DFT-PBE predicts that B4SbP3 (P-43m, cubic) has a volume of 13 Å³ per atom.
DFT-PBEsol gives Zn6SnGe (Pmm2, orthorhombic) a volume of 17 Å³ per atom.
DFT-PBE predicts that Ge3Zr2HfO9 (P-3m1, trigonal) has a volume of 15 Å³ per atom.
PET-OMat-S (machine-learned potential) gives Zn3HgS2Se2 (Cm, monoclinic) a volume of 23 Å³ per atom.
rev-vdW-DF2 predicts that In2PI (P-6m2, hexagonal) has a volume of 38 Å³ per atom.
PET-OMat-S (machine-learned potential) gives Hf3N2O3 (Cmcm) a volume of 14 Å³ per atom.
DFT-PBE gives ZrMoN2 (P-3m1, trigonal) (-1% uniaxial strain parallel to [1-100]) a volume of 11 Å³ per atom.
SevenNet-l3i5 (machine-learned potential) predicts that YScTi2O7 (C2) (-1% uniaxial strain along [100]) has a volume of 14 Å³ per atom.
vdW-DF-cx predicts that Ba2LaRuO6 (R-3, rhombohedral) has a volume of 16 Å³ per atom. Experiment gives Ba2LaRuO6 (P-1) a volume of 15.59 Å³/atom (diffraction).
GFN1-xTB (tight binding) predicts that MoSSe (P-3m1, trigonal) (remark: doubtful: it relaxed to a cell whose proportions differ from the given one's by over 8%) has a volume of 19 Å³ per atom.
DFT-PBEsol gives VPtSe4 (P2/m, monoclinic) (at a pressure of 6 GPa) a volume of 18 Å³ per atom.
optB88-vdW predicts that GeSn7 (P-43m, cubic) (-0.8% uniaxial strain parallel to [110]) has a volume of 35 Å³ per atom.
DFT (LDA) gives WMo3N2 (P-4m2) (P-4m2 order with 50% unlike pairs) a volume of 12 Å³ per atom.
PET-OMat-S (machine-learned potential) gives In2Ga3AlAs6 (Cm, monoclinic) (+1% uniaxial strain parallel to [100]) a volume of 26 Å³ per atom.
DFT (LDA) predicts that diamond cubic Si (Fd-3m) has a volume of 20 Å³ per atom. Measurements on Si (Fd-3m) find a volume of 20.02 Å³/atom (298 K, diffraction).
DFT-PBEsol predicts that Zn4SSe2Te (Pmm2) has a volume of 23 Å³ per atom.
PET-MAD-S 1.6 (machine-learned potential) gives Al3GaO6 (R-3, rhombohedral) (+1% (0001) biaxial strain) a volume of 9 Å³ per atom.
MACE-MPA-0 (machine-learned potential) predicts that Zr2TiNbC2Si2 (Pmm2) (+0.8% biaxial strain in the (010) plane) has a volume of 15 Å³ per atom.
DFT-PBEsol gives Na2TaBiO6 (P4/mmm, tetragonal) (-2% uniaxial strain parallel to [100]) a volume of 13 Å³ per atom.
GFN1-xTB (tight binding) predicts that β-Ti has a volume of 18 Å³ per atom. In experiments on Ti (Im-3m), the volume is 17.68 Å³/atom (298 K, diffraction).
DFT-PBEsol gives Ba2NbTiO6 (P4/mmm) a volume of 13 Å³ per atom.
DFT-PBEsol gives Nb4MoN5 (R-3m, rhombohedral) (at a pressure of 5 GPa) a volume of 10 Å³ per atom.
PET-OMat-S (machine-learned potential) predicts that rhombohedral BiFeO3 (R3c) (at 7.5 GPa) has a volume of 12 Å³ per atom. When BiFeO3 (R3c) at ambient pressure is measured, the volume is 12.36 Å³/atom (296 K, diffraction).
DFT-r2SCAN predicts that Mg3ZnSe4 (P3m1, trigonal) has a volume of 25 Å³ per atom.
DFT (LDA) predicts that Si7C4Ge3 (Imm2, orthorhombic) has a volume of 13 Å³ per atom.
rev-vdW-DF2 predicts that Ga2PBr (R3m, rhombohedral) has a volume of 27 Å³ per atom.
DFT-r2SCAN predicts that MnPtSb (F-43m) has a volume of 20 Å³ per atom. In experiments on MnPtSb (F-43m), the volume is 19.81 Å³/atom (diffraction).
DFT (LDA) gives CaZnAsF (P-6m2, hexagonal) (at a pressure of 6 GPa) a volume of 21 Å³ per atom.
DFT-r2SCAN gives LaAg2 (Imma, orthorhombic) (+1% (010) biaxial strain) a volume of 24 Å³ per atom.
DFT-r2SCAN gives Mo2CrN3 (Cmc21) (+2.4% biaxial strain in the (001) plane) a volume of 10 Å³ per atom.
PBE+D3(BJ) predicts that Ga2SeS (P-6m2, hexagonal) has a volume of 23 Å³ per atom.
PET-MAD-S 1.6+D3(BJ) (machine-learned potential) gives beta-cristobalite SiO2 (Fd-3m, cubic) a volume of 17 Å³ per atom. When it is measured, the volume is 15.04 Å³/atom (diffraction).